Simulation summary

Task: estimate the TM result for CuAl2-type iron digermanide.
Answer: density of states within about 0.2 eV of the Fermi level 0.410 states/eV per atom, spin polarisation near the Fermi level -1.89 % and largest spin moment on one atom 1.471 μB
Experimentally, FeGe2 (I4/mcm) has an ordered moment of 1.2 μB (for Fe).